Q: What does r2SCAN+rVV10 give for the reaction H2S(g) → SH* + H* (dissociative adsorption; SH goes to the In atom and H to the Sb atom) at two bonded surface atoms (bare In and bare Sb) on clean InSb(110) (1.80 nm² cell) (remark: this method missed its lab check on barriers)?
A: The transition-state energy relative to the adsorbed state is 1.07 eV, the ΔE‡ measured from the infinitely separated reactants is 0.36 eV and the activation energy of the reverse reaction is 0.65 eV.

Q: What does TASK give for N replacing O near the interface of an amorphous HfO2 layer on amorphous InGa3Zn2O8 (layer: amorphous HfO2, distance from interface 1: 1.1 Å, bonded atoms: 3 Hf) (remark: one site in one model; shallow levels aren't counted; includes a wider rearrangement of the stack; a more oxidized form may be more stable)?
A: The equilibrium trap charge state with E_F at E_v of a-InGa3Zn2O8 is 5 e and the charge state of lowest formation energy at the conduction band minimum of amorphous InGa3Zn2O8 is -1 e.

Q: What does DD-PBE0 on HSE06 geometries give for a Rh_Ti center in rutile (TiO2) (charge +2, spin 3/2, about C2 symmetry, nucleus: Rh with 6 O at 1.82 to 1.97 Å, part of the defect and with the most spin) (remark: transition-metal guests' couplings missed their lab check; the ground state is unsure; the orbital term is left out, and may be large)?
A: The A_iso(¹⁰³Rh) is 28.2 MHz and the anisotropic ¹⁰³Rh hyperfine constant b (A∥ = a + 2b) is 1.43 MHz.

Q: What does rev-vdW-DF2//r2SCAN+rVV10 give for the removal of one surface atom as AgO(g) on initially bare Ag(100), after adsorbing 24.1 O per nm² (1.33 nm² cell) (remark: not checked against measurements; a rebuilt layer, which a real surface needn't reach; an upper bound; the slab may be too thin)?
A: The removal energy at the easiest site found, with any ligands taken from the surface is 4.45 eV.

Q: What does r2SCAN with semicore states give for an O atom (bonded to 3 In and 1 Zn at 1.99 to 2.28 Å) in amorphous indium-zinc oxide (1:1 In:Zn) (defect-free, melt-quenched sample 5) (remark: such values missed their lab check; a learned potential made the glass)?
A: The ¹⁷O quadrupole coupling C_Q (eQV_zz/h) is -1.92 MHz.

Q: What does RPBE//r2SCAN+rVV10 give for the etch step (*Si)(*SiH)2Si(CH3) + HF(g) → (*Si)(*SiH)SiF(CH3) + *SiH2 (HF breaking the Si-Si chain bond) on H-terminated Si(110) (one H per surface Si atom) (A_cell = 1.25 nm²) (remark: r2SCAN+rVV10 missed its lab check on barriers)?
A: The intrinsic activation barrier (referenced to the adsorbed reactants) is 2.17 eV, the transition-state energy minus the sum of the isolated reactant energies is 2.15 eV and the reverse barrier height is 1.35 eV.

Task: estimate the harmonic transition-state theory on optB88-vdW//rev-vdW-DF2 result for SiH3OCH3* decomposition to CH3O* and SiH3* over the Si-terminated (210) facet of HfSi (lattice parameters ordered b < c < a) (remark: the same calculation in rev-vdW-DF2 missed its lab check on barriers).
Answer: log10 of the forward rate constant in s⁻¹ at 200 °C 10.3, log10 of the forward rate constant in s⁻¹ at 300 °C 10.7, log10 of the forward rate constant in s⁻¹ at 400 °C 11.0, log10(k_rev/s⁻¹) at 300 °C, per site at unit coverages 8.2 and common logarithm of the reaction probability per molecule striking the surface from the gas at 300 °C 0.0

Q: What does DFT (r2SCAN) give for O_i defect in amorphous Ga-Zn oxide, cation ratio Ga:Zn = 1:1 (Fermi level at the conduction band edge, relative to ½O2) (remark: a learned potential made the glass; not checked against measurements, and a related check on crystals missed)?
A: The standard deviation of the formation energy over sites, charge state 0 is 0.17 eV and the standard deviation of the formation energy over sites, charge state -2 is 0.42 eV.

Task: estimate the RPBE//rev-vdW-DF2 result for the surface step NH2* + O* → NH* + OH* on the Sc/Si-terminated (010) surface of ScSi, indexed with axes c < a < b.
Answer: activation barrier with respect to the separately adsorbed reactants 1.25 eV

Task: estimate the LAK on r2SCAN geometries result for an O atom (bonded to 3 In; 3.92 Å from the defect) at an O vacancy (charge 0; the missing O was bonded to 4 In; nearest metals In at 2.0 Å, In at 2.2 Å, In at 2.5 Å, In at 2.5 Å and In at 3.4 Å) in In2O3 with an amorphous structure (remark: such values missed their lab check; a learned potential made the glass; it may ionize in a larger cell).
Answer: ¹⁷O quadrupole coupling C_Q (eQV_zz/h) 4.54 MHz

Q: What does PBEsol ΔSCF on r2SCAN+rVV10 geometries give for a surface Hf atom (bonded to 6 O, and to O of the adsorbate; 1.1 Å below the adsorbate-free surface's top heavy atom) beside intact adsorbed HCOOH on (001)-oriented monoclinic HfO2 after surface hydroxylation (7.6 × 10¹⁴ OH/cm² in bridging sites) (0.95 nm⁻² coverage) (remark: its lab check passed, but had no case like this; its calibration, in a metal, may not carry over; at best metastable, as a reacted form is lower; less sure for a transition metal in a compound)?
A: The Hf 4f7/2 core ionization energy (relative to the vacuum level of the surface with no adsorbate, calibrated using one experimental peak) is 21.11 eV.

Q: What does RPBE//rev-vdW-DF2 give for the CH3CHNCH3 adsorbate on the Co/Si-terminated CoSi2(110) facet (remark: the same calculation in rev-vdW-DF2 missed its lab check)?
A: The surface binding energy of the adsorbate, E_b (negative if bound) is -0.61 eV and the energy of formation from CH4(g), NH3(g) and H2(g) is 3.20 eV.

Task: estimate the RPBE result for grain boundary diffusion of Ag in bcc Mo along the Σ3(111)[1-10] symmetric tilt boundary (remark: the same calculation in r2SCAN missed its lab check).
Answer: diffusion activation energy along [1-10], including any defect formation 2.07 eV, diffusion activation energy along [11-2], including any defect formation 2.07 eV, minimum activation energy over directions, referenced to bulk diffusion -1.45 eV and Q_gb,min − Q_bulk + E_seg -2.66 eV

Task: estimate the DD-r2SCAN result for the H_i–Mg_Al center in corundum (Al2O3) (spin-polarized, total moment 0 μB at charge state 0 and 1 μB at charge state -1, not the lowest-energy structure but a metastable one at charge state 0) (remark: one charge is never the lowest (negative U)).
Answer: ΔQ (0/-1) 2.23 amu^½ Å and largest atomic displacement between the 0 and -1 charge states 1.03 Å

Q: What does DFT (r2SCAN) give for (V_O + F) near the interface of amorphous SiO2 with overlying monoclinic HfO2(001) (0.8 Å inside the m-HfO2 layer, measured from interface 2) (remark: one site in one model; includes a wider rearrangement of the stack; not checked against measurements)?
A: The energy gain on capture of a free F atom (positive if bound) without change of the charge state -1 is 6.63 eV and the binding energy (positive if bound) relative to a free F atom (Fermi level at the CBM of monoclinic HfO2) is 6.63 eV.

Task: estimate the HSE06 on r2SCAN geometries result for an O atom (bonded to 2 In and 1 Ga; 2.87 Å from the defect) at interstitial H (charge -1; as H on metal; nearest metals Ga at 1.6 Å, In at 2.4 Å, In at 3.1 Å, In at 3.3 Å and Ga at 3.6 Å) in amorphous indium-gallium oxide (3:1 In:Ga) (remark: such values missed their lab check; a learned potential made the glass; usually not the lowest form at this charge; includes a lasting rearrangement of the glass).
Answer: ¹⁷O quadrupole coupling C_Q (eQV_zz/h) 3.72 MHz

Task: estimate the optB88-vdW//rev-vdW-DF2 result for SiH(CH3)3* dissociation to Si(CH3)3* + H* on Cl/Ir(111) with 7.8 Cl atoms/nm² (slab cell with a surface area of 1.03 nm²) (remark: the same calculation in rev-vdW-DF2 missed its lab check on clean surfaces' barriers; the search may have missed a lower arrangement of the layer).
Answer: barrier height from the adsorbed reactant to the transition state 0.40 eV

Q: What does B3LYP-D4/C-PCM give for the aqueous cleavage of the Si-N bond of Si(SiH3)2(NH2)-NHSiH3 (a cluster model of silicon-rich nitride) by HF with H3O⁺ (3 more waters included explicitly, 1 mol dm⁻³ etchant with its components already associated, proceeds associatively) (remark: this method missed its lab check; probably overstates the barrier, as another protonated group would leave first; rough, as its top isn't a saddle; ωB97M-V's Si-N barriers are far below those from measured etch rates)?
A: The ΔG(lower → upper point) at T = 25 °C using the barrier-determining pair from ωB97M-V is 18.7 kJ/mol.

Task: estimate the PBE0-D3(BJ)/SMD//B3LYP-D4 result for the breaking of the Si-N bond of the SiN_x model cluster SiF3-NHSiH3 by the H3PO4/H3O⁺ pair in water (3 more waters included explicitly, 1 mol dm⁻³ etchant with its components already associated, proceeds associatively) (remark: this method missed its lab check; in ωB97M-V/SMD it lies below a neighboring minimum, so is no barrier from that side).
Answer: free energy of the Si–O bond-forming transition state TS1 relative to the isolated reactants at 25 °C 38.3 kJ/mol

Q: What does HSE06 on r2SCAN geometries give for an O atom (bonded to 2 In and 2 Zn; 3.29 Å from the defect) at interstitial H (charge -1; as H on metal; nearest metals Zn at 1.6 Å, Zn at 1.7 Å, Zn at 3.2 Å, Zn at 3.2 Å and Zn at 3.2 Å) in amorphous indium-zinc oxide (1:2 In:Zn) (remark: such values missed their lab check; a learned potential made the glass; usually not the lowest form at this charge)?
A: The ¹⁷O quadrupole coupling C_Q (eQV_zz/h) is 4.78 MHz.

Task: estimate the ωB97X-D3(BJ) result for the transition state of the gas-phase ligand exchange NbH3Cp2 + Zn(C2H5)2 → NbH2(C2H5)Cp2 + ZnH(C2H5) (singlet reaction channel).
Answer: length of the forming Zn–H bond 1.82 Å and MBO(Zn···H) for the bond being formed 0.29

Q: What does DFT (r2SCAN) give for the P_Ge–Al_Ge center in α-quartz GeO2 in P3121 (net charge 0 e) (remark: such values missed their lab check)?
A: The initial-state ΔE_B(O 1s), defective minus perfect crystal, for a single atom 2.9 Å from the defect centre (lower signed value of 2 site types there) is -1.30 eV, the initial-state O 1s core-level shift (CLS, binding-energy scale) from pristine bulk for one atom in the shell 2.9 Å from the defect center, higher in value of the shell's 2 site classes is 0.12 eV, the initial-state Ge 2p BE shift vs. pristine bulk (one atom, 3.5 Å from defect center) is 0.47 eV, the initial-state Ge 2p BE shift vs. pristine bulk (one atom, 3.6 Å from defect center) is -0.47 eV, the initial-state Ge 2p BE shift vs. pristine bulk (one atom, 3.8 Å from defect center) is 0.47 eV and the initial-state Ge 2p BE shift vs. pristine bulk (one atom, 3.9 Å from defect center) is -0.47 eV.

Q: What does r2SCAN+rVV10 give for AlN (wurtzite), Li content 4.17% and Si content 8.33% of cation sites (zero external stress, single Al42Si4Li2N48 SQS cell, concerted ferroelectric switching via layered hexagonal geometry)?
A: The mean anion displacement between the two polarization states, relative to the cations is 1.174 Å and the average dynamical charge per anion along the switching path is -2.97 e.

Q: What does r2SCAN+rVV10 give for the etch step (*O)2SiCl2 + Cl2(g) → (*O)SiCl3 + *OCl (Cl2 breaking the Si-O back bond; once the site has reacted with 1 HCl) on α-cristobalite SiO2(101) at a single-silanol coverage of 4.9 groups/nm² (A_cell = 1.63 nm²) (remark: this method missed its lab check on barriers; a lower path may exist)?
A: The intrinsic activation barrier (referenced to the adsorbed reactants) is 2.87 eV, the transition-state energy minus the sum of the isolated reactant energies is 2.48 eV, the reverse barrier height is 1.27 eV and the E_a,overall (largest value of later-state energy minus earlier-state energy) is 2.87 eV.

Task: estimate the LAK on r2SCAN geometries result for the F-43m phase of AlSb with O-for-Sb substitution at 6.25% of the Sb positions (doping level 1.1×10²¹ cm⁻³) (periodic neutral dopants, r2SCAN+rVV10 lattice of the undoped material, dopant site symmetry 3m, SOC not included) (remark: not checked against measurements; other states lie between the host-like edges).
Answer: calculated Δ(E_C − E_V) on doping for the host-like band edges 0.094 eV

Q: What does DFT (r2SCAN) give for Ir on Nb's site in Nb in Im-3m (remark: the same calculation in PBEsol missed its lab check)?
A: The relaxation volume ΔV_rel is -5.8 Å^3, the biaxial strain coefficient of the formation energy, (110) plane, tensile strain positive is 29 meV/% and the strain derivative of the defect formation energy under uniaxial tension along [100] is 19 meV/%.

Q: What does DD-PBE0 on HSE06 geometries give for Zr on Al's site next to a vacancy of N in wurtzite AlN in P63mc (charge 0, spin 1, about Cs symmetry, nucleus: Al with 4 N at 1.88 to 1.90 Å, 3.31 Å from the atom with the most spin, mean of 2 alike)?
A: The spin density integrated over the atom's Voronoi cell is 0.003 electrons.

Task: estimate the DFT-PBEsol result for BaF2 in Fm-3m (isostructural with calcium fluoride).
Answer: cell parameter a 6.139 Å
In experiments on it, a = 6.2 Å.

Q: What does DD-RSH-CAM give for an Ar_i center in α-BeO?
A: The distance between Ar and its nearest neighbor Be in the 0 charge state is 1.81 Å, the distance between Ar and its nearest neighbor Be in the -2 charge state is 2.00 Å and the distance between Ar and its nearest neighbor Be in the -4 charge state is 1.86 Å.

Q: What does RPBE give for a dangling bond on an O atom bonded to three Hf, near the interface between amorphous HfO2 and 1L WS2 (1.8 Å into the amorphous HfO2 from interface 1, total charge 0, reaction: O-H → bare O + H on a nearby anion) (remark: one path at one site in one model; not checked against measurements)?
A: The E_a,fwd is 0.78 eV, the reverse reaction barrier is 1.18 eV and the ΔE_rxn is -0.40 eV.

Task: estimate the hybrid DFT (HSE06) result for a Si_B center in h-BN (overall spin moment 0 μB when the defect charge is +1, 1 μB when it is 0) (remark: one vibration describes it poorly; from an extrapolated curve; such values missed their lab check).
Answer: dimensionless Huang–Rhys coupling constant S for the defect relaxing in charge state 0 from its charge +1 geometry 84

Task: estimate the DFT (r2SCAN) result for the N_i–Fe_Ga center in wurtzite GaN (charge-state-specific ground-state geometry) (remark: not checked against measurements).
Answer: minimum eigenvalue of the elastic dipole tensor P(q = +1), electron chemical potential at the VBM (positive for a defect that expands the host) 8.6 eV, second-largest principal value of the elastic dipole tensor P_ij at q = +1 with the Fermi level at the valence band edge (positive sign for expansion) 12.0 eV and most positive principal value of the elastic dipole tensor for charge state +1, Fermi level pinned at the VBM (positive for an expansive defect) 20.8 eV